{"compound": "YGaN2", "space_group": "P4/mmm", "method": "PET-OMat-S (machine-learned potential)", "volume per atom [Å³/atom]": 12.8}
{"compound": "YbZrS2F2", "space_group": "P4mm", "method": "SevenNet-0 (machine-learned potential)", "volume per atom [Å³/atom]": 15.2}
{"compound": "ordered Sn0.3125Ge0.6875", "space_group": "P3m1", "system": "at 2 GPa", "method": "DFT (PBEsol)", "volume per atom [Å³/atom]": 25.6}
{"compound": "K3W4O12", "space_group": "Im-3m", "system": "at 16 GPa", "method": "MACE-MPA-0 (machine-learned potential)", "volume per atom [Å³/atom]": 12.3}
{"compound": "Cd3Zn5S5Se3", "space_group": "Cm", "method": "DFT (PBE)", "volume per atom [Å³/atom]": 23.5}
{"compound": "Mg3Cd3SeTe5", "space_group": "P3m1", "method": "DFT (PBEsol)", "volume per atom [Å³/atom]": 32.7}
{"compound": "L12 TaIr3", "space_group": "Pm-3m", "method": "DFT-LDA", "volume per atom [Å³/atom]": 14.3, "experiment": "volume = 14.67 Å³/atom (diffraction)"}
{"compound": "ZrNi2Cu5Al5", "space_group": "Imm2", "method": "DFT (PBE)", "volume per atom [Å³/atom]": 13.7}
{"compound": "AgCrSeTe", "space_group": "R3m", "system": "at 8 GPa", "method": "CHGNet 0.3.0 (machine-learned potential)", "volume per atom [Å³/atom]": 22.4}
{"compound": "Mg2Co3Cu3C2", "space_group": "P-4m2", "system": "at 5 GPa", "method": "DFT (r2SCAN)", "volume per atom [Å³/atom]": 10.9}
{"compound": "ZrTiN2", "space_group": "R-3m", "method": "PET-OMat-S (machine-learned potential)", "volume per atom [Å³/atom]": 10.9}
{"compound": "Ni3Al2Sb2", "space_group": "Cm", "method": "DFT (PBE)", "volume per atom [Å³/atom]": 16.3}
{"compound": "ordered Sn0.0625Ge0.5625Si0.375", "space_group": "P3m1", "system": "-0.5% uniaxial strain along [0001]", "method": "PET-MAD-S 1.6 (machine-learned potential)", "volume per atom [Å³/atom]": 22.4}
{"compound": "Sb2S3", "space_group": "C2/m", "system": "+3% biaxial strain in the (001) plane", "method": "vdW-DF-C09", "volume per atom [Å³/atom]": 23.7, "experiment": "unstrained Sb2S3 (Pnma): volume = 24.37 Å³/atom (diffraction)"}
{"compound": "MnFeCoNi", "space_group": "Pmm2", "system": "+0.8% biaxial strain in the (001) plane", "method": "MEAM (force field)", "volume per atom [Å³/atom]": 11.6}
{"compound": "InGaAl2Sb4", "space_group": "Pmm2", "system": "at 2 GPa", "method": "DFT (PBE)", "volume per atom [Å³/atom]": 30.6}